First-principles data

## Co2FeSi (No. 131)
optB88-vdW results
electronic density of states near the Fermi level (within about 0.4 eV): 0.819 states/eV per atom
spin polarisation near the Fermi level: -47.34 %
highest spin moment of any atom: 2.674 μ_B
experiment: Co2FeSi (L2_1 full Heusler, Fm-3m): ordered moment 2.6 μB (for Fe, 300 K, XMCD at L2)

## Sr3Cd2SnGe (C2/c)
r2SCAN results
electronic density of states near the Fermi level (within about 0.4 eV): 0.468 states/eV per atom
ΔE vs. Imm2 order: -2.945 meV/atom

## MgCdZn2O4 (R3m)
MACE-MPA-0 (machine-learned potential) results
remark: without LO-TO splitting
ω_max(Γ): 551 cm⁻¹

## WRu4Co3 (No. 35), under an applied pressure of 1.5 GPa
TASK results
net spin moment: 0.54 μB/atom

## SrPb2SnTe3S (No. 6), -1% strain applied along the [100] axis
HSE06 results
calculated VBM–CBM gap: 1.07 eV

## AuNi2InSn4 (No. 164), +0.5% isotropic strain within the (11-20) plane
HSE06 results
cell volume per atom: 20.7 Å³/atom

## MnN2Se2 (No. 164), -3% isotropic strain within the (0001) plane
HSE06 results
net spin moment: 0.61 μB/atom

## Ta3Ru (No. 123), -1.5% isotropic strain within the (001) plane
PBEsol results
cell volume per atom: 16.3 Å³/atom

## CeNi2P2 (I4/mmm)
TM results
cell volume per atom: 14.1 Å³/atom

## CdFe2O4 (No. 74)
HSE06 results
calculated VBM–CBM gap: 2.59 eV
experiment: CdFe2O4 (Fd-3m): band gap 2.3 eV (n-type electrode)

## UPd2Al3 (No. 191)
WC results
remark: not the ground state
net spin moment: 0.35 μB/atom

## LaV2O6 (No. 12), +3% isotropic strain within the (010) plane
PBEsol results
highest spin moment of any atom: 0.356 μ_B
energy difference ΔE with respect to the unstrained lattice: 5.494 meV/atom
average in-plane stress (tensile positive): 2.054 GPa

## RaMoF6 (No. 166), +1% isotropic strain within the (11-20) plane
HSE06 results
highest spin moment of any atom: 1.725 μ_B

## RuSn2 (Fm-3m)
r2SCAN results
electronic density of states near the Fermi level (within about 0.2 eV): 0.809 states/eV per atom
average vF: 5.483 10⁵ m/s
modulus of rigidity (Hill average): 27.91 GPa
modulus of elasticity (Hill average): 77.59 GPa
C11: 157.8 GPa
C12: 97.00 GPa

## brookite (TiO2)
r2SCAN results
lattice parameter along the a axis: 5.152 Å
b: 9.193 Å
c-axis length: 5.458 Å
mass density: 4.104 g/cm³
average nearest-neighbor distance ⟨dNN⟩: 1.890 Å
distance from titanium to the closest atom in its first coordination shell: 1.872 Å
experiment: a = 5.145, b = 9.184, c = 5.447 Å (diffraction, on the paper's own axes), density 4130 kg/m³ (brookite)

## ilmenite-type ZnSnO3 (R-3), -1% uniaxial strain along [0001]
HSE06 results
calculated VBM–CBM gap: 3.38 eV
experiment: unstrained ZnSnO3 (R-3): band gap 3.7 eV (powder, optical absorption)